{"formula": "rutile TiO2", "sg": "P42/mnm", "case": "(100) surface, 6.9 Å film", "experimental value": "TiO2 (P42/mnm): ionisation energy = 8 eV ((110) face)", "xc": "r2SCAN+rVV10", "ionization energy [eV]": 8.15}
{"formula": "HgZn₄Se₄Te(100) slab", "sg": "Imm2, no. 44", "case": "6.3 Å thin film", "xc": "AM05", "ionization energy [eV]": 5.41}
{"formula": "InGaZnO₄(112̄0) slab", "sg": "R3m, no. 160", "case": "4.9 Å thin film", "xc": "DFT-LDA", "remark": "doubtful: the cells may differ in a second way, such as a distortion that only some of them made, so their differences needn't come from the stated change", "ionization energy [eV]": 6.04}
{"formula": "InGaPAs(112̄0) slab", "sg": "P3m1, no. 156", "case": "8.1 Å thin film", "xc": "DFT (PBE)", "ionization energy [eV]": 5.27}
{"formula": "CuPt-ordered GaP₀.₅As₀.₅(112̄0) slab", "case": "9.7 Å thin film", "xc": "DFT (PBE)", "ionization energy [eV]": 5.10}
{"formula": "ordered Hf₀.₄Zr₀.₆S₂", "case": "Se_S (site 2 of 5) in a sheet, 1 out of 20", "xc": "revPBE", "ionization energy [eV]": 6.26}
{"formula": "ordered Ge₀.₂₅Si₀.₇₅(010) slab", "sg": "P2₁/m, no. 11", "case": "3.9-Å-thick slab passivated with hydrogen", "xc": "HSE06 hybrid DFT", "ionization energy [eV]": 6.06}
{"formula": "InSb3Te6", "sg": "Cm", "case": "sheet, 1 layer", "xc": "PBE+D3(BJ)", "remark": "doubtful", "ionization energy [eV]": 5.02}
{"formula": "t-ZrO₂(101) slab", "case": "8.8 Å thin film", "xc": "r2SCAN meta-GGA", "ionization energy [eV]": 7.06}
{"formula": "PbSnSSe(112̄0) slab", "sg": "R3m, no. 160", "case": "6.4 Å thin film", "xc": "DFT (PBE)", "ionization energy [eV]": 4.38}
{"formula": "Ge₄SSeTe₂", "sg": "Pm, no. 6", "case": "sheet, N = 2 layers", "xc": "HSE06@PBE", "remark": "doubtful", "ionization energy [eV]": 4.77}
{"formula": "KLuF₄(112̄0) slab", "sg": "R3̄m, no. 166", "case": "7.7 Å thin film", "xc": "DFT (PBEsol)", "remark": "doubtful", "ionization energy [eV]": 7.11}
{"formula": "thortveitite-type Zn₂V₂O₇(110) slab", "case": "10.1 Å thin film", "xc": "r2SCAN meta-GGA", "ionization energy [eV]": 7.89}
{"formula": "alpha-cristobalite-like CO₂(100) slab", "case": "10.2 Å thin film", "xc": "r2SCAN meta-GGA", "ionization energy [eV]": 9.74}
{"formula": "ordered Sn₀.₅Si₀.₅O₂(010) slab", "sg": "Cmmm, no. 65", "case": "9.7 Å thin film", "xc": "DFT (PBEsol)", "ionization energy [eV]": 7.02}
{"formula": "CuInSeS(010) slab", "sg": "Cc, no. 9", "case": "11.9 Å thin film", "xc": "DFT (PBE)", "ionization energy [eV]": 4.92}